Simulation summary

orthorhombic Ni$_{2}$Te in Cmcm
functional: r²SCAN+rVV10
mass per unit volume: 7.855 g/cm3
average nearest-neighbour interatomic distance: 2.459 angstrom
length of lattice vector a: 3.600 angstrom
b lattice parameter: 15.81 angstrom
lattice constant c: 3.639 angstrom
average nearest-neighbor distance at the 4-coordinate Te site: 2.469 angstrom

tetragonal ZrIn$_{2}$Ga in I4/mmm
functional: HSE06
DOS within ~0.2 eV of E$_{F}$: 0.258 states/eV per atom
mean carrier speed at the Fermi energy: 8.435 10⁵ m/s
arithmetic mean of the Voigt and Reuss shear moduli: 64.86 GPa
Young's modulus (Voigt–Reuss–Hill average): 157.9 GPa
elastic tensor component C$_{11}$: 161.9 GPa
elastic tensor component C$_{12}$: 85.66 GPa

rhombohedral W$_{2}$Co$_{3}$Cu in R$\bar{3}$m
functional: r2SCAN
remark: doubtful: the cells may be in different spin or electronic states, so their differences needn't come from the stated change
bulk modulus: 253 GPa

monoclinic BeMg$_{3}$Te$_{4}$ in Cm, -1.5% uniaxial deformation along [010], cell otherwise fixed
functional: r2SCAN
lowest zone-centre optic mode frequency (negative when imaginary): 41.75 cm^-1
average high-frequency dielectric constant: 5.456
directionally averaged long-wavelength refractive index: 2.336

ZnAl2Te4 in I-4
functional: PET-MAD-S 1.6 (machine-learned potential)
energy relative to the P$\bar{4}$2m phase: -9.56 meV per atom

tetragonal MgZnSe$_{2}$ in P$\bar{4}$m2
functional: PET-OMAD-S (machine-learned potential)
volume per atom: 24.2 A^3/atom

rhombohedral In$_{5}$N$_{4}$Sb in R3m
functional: GAM
DOS within ~0.2 eV of E$_{F}$: 0.159 states/eV per atom

trigonal Zr$_{2}$S$_{2}$SeTe in P3m1, (0001) biaxial strain, ε = +0.5%
functional: r²SCAN+D3(BJ)
remark: without LO-TO splitting
ω$_{max}$(Γ): 317 cm^-1

orthorhombic AlB$_{2}$PAs$_{2}$ in Imm2, -2% uniaxial strain parallel to [010]
functional: r2SCAN
E$_{strained}$ − E$_{unstrained}$: 4.747 meV per atom
uniaxial normal stress (compression negative): -4.812 GPa

monoclinic ZnHgSe$_{2}$ in Cm
functional: r2SCAN
lowest zone-centre optic mode frequency (negative when imaginary): 16.85 cm^-1

rhombohedral KAsF$_{6}$ in R$\bar{3}$
functional: optB88-vdW
ΔE$_{f}$: -2.54 eV atom⁻¹

rhombohedral Hf$_{2}$CCd in R3m, constrained to the Hf$_{2}$CSn lattice
functional: r2SCAN
average nearest-neighbour interatomic distance: 2.466 angstrom
average nearest-neighbor distance at the 13-coordinate Cd site: 3.242 angstrom

rhombohedral Sr$_{3}$Ca$_{3}$SnS$_{8}$ in R$\bar{3}$m
functional: PET-OMAD-S (machine-learned potential)
bulk modulus: 49 GPa

Mo3W3Pt2 in C2
functional: r²SCAN+SOC
remark: doubtful: it includes the strain energy of another functional's geometry
energy relative to the composition-weighted average of Mo$_{3}$Pt and W$_{3}$Pt in their P2/m forms: 3.065 meV per atom

Y2ScInN4 in Pmmm, at 5 GPa
functional: DD-RSH-CAM
computed energy gap: 1.73 eV

Rb2KTeF in P4/mmm
functional: AM05
computed energy gap: 2.12 eV

rhombohedral Au$_{2}$AgAl in R$\bar{3}$m
functional: r²SCAN+D3(BJ)
basal-plane resistivity scaling figure of merit (ρ$_{0λ}$): 13.68 10⁻¹⁶ Ω m²
ρ × λ parallel to the c axis: 14.72 10⁻¹⁶ Ω m²

orthorhombic BaCuInSn$_{2}$ in Imm2
functional: r2SCAN
λ$_{ep}$: 0.372
electronic mean free path at T = 300 K: 9.308 nm

rhombohedral HfOHI in R$\bar{3}$m
functional: MACE-MPA-0+D3(BJ) (machine-learned potential)
lowest zone-centre optic mode frequency (negative when imaginary): 47.47 cm^-1

monoclinic In$_{3}$GaNAs$_{3}$ in Cm
functional: HSE06
remark: doubtful: the cell and its end members may not have kept one structure
energy relative to the composition-weighted average of Ga$_{4}$NAs$_{3}$ and In$_{4}$NAs$_{3}$ in their Cm forms: 82.10 meV per atom

Ag2Ga2S3Te in C2
functional: OFR2
volume per atom: 23.0 A^3/atom

TiMoCu2 in Imm2
functional: r2SCAN
ΔE$_{f}$: 0.18 eV atom⁻¹

trigonal CsKAsH in P3m1
functional: MACE-MPA-0 (machine-learned potential)
arithmetic mean of the Voigt and Reuss shear moduli: 4.34 GPa
Young's modulus (Voigt–Reuss–Hill average): 11.42 GPa
elastic tensor component C$_{11}$: 23.63 GPa
elastic tensor component C$_{12}$: 11.82 GPa
elastic tensor component C$_{13}$: 6.35 GPa
elastic tensor component C$_{33}$: 9.41 GPa

rhombohedral MgHgZn$_{2}$Se$_{4}$ in R3m
functional: HSE06
computed direct band gap: 1.319 eV

cubic K$_{2}$SrOsO$_{6}$ in Fm$\bar{3}$m
functional: r2SCAN
mass per unit volume: 4.794 g/cm3
average nearest-neighbour interatomic distance: 2.143 angstrom
length of lattice vector a: 8.556 angstrom
average nearest-neighbor distance at the 12-coordinate K site: 3.039 angstrom

tetragonal SrPdSn$_{2}$Si in I4mm
functional: HSE12s
computed energy gap: 0.00 eV

tetragonal VAu in P4/mmm
functional: PBEsol
Debye temperature from elastic constants: 320.6 K

tetragonal BaPtZn$_{2}$Ge in I4mm
functional: PBEsol
volume per atom: 20.6 A^3/atom

tetragonal NbAuAl$_{2}$ in P4/mmm
functional: PBEsol
Debye temperature from elastic constants: 290.9 K

tetragonal Ag$_{4}$Si in I$\bar{4}$2m
functional: HSE06
elastic tensor component C$_{33}$: 142.3 GPa
elastic tensor component C$_{44}$: 49.65 GPa
ν$_{VRH}$: 0.327

hexagonal YAgAs in P6$_{3}$/mmc
functional: WC
DOS within ~0.2 eV of E$_{F}$: 0.577 states/eV per atom

hexagonal CaZnOS in P6$_{3}$mc, +1.5% uniaxial strain parallel to [11$\bar{2}$0]
functional: SCAN0
computed direct band gap: 4.998 eV
expt.: CaZnOS (P63mc): optical gap 4.5 eV (the peak of the host exciton's band, not its onset, at 10 K, by luminescence excitation spectroscopy, on a powder)